crystal  space group  case  theory  result  expt.
orthorhombic VPb2  Fddd  -  r2SCAN meta-GGA  atomic volume 22.3 Å³/atom  -
rhombohedral Al4B3P3As4  R3m  +1.5% uniaxial strain parallel to [0001]  r2SCAN meta-GGA  mean transverse strain ε_trans -0.300 %  -
monoclinic C5H5ClIN  P21/m  -  rVV10  atomic volume 13.9 Å³/atom  volume 14.63 Å³/atom (295 K, diffraction)
Ga4Al4As6BiSb  Pm  -  DFT (PBEsol)  atomic volume 24.6 Å³/atom  -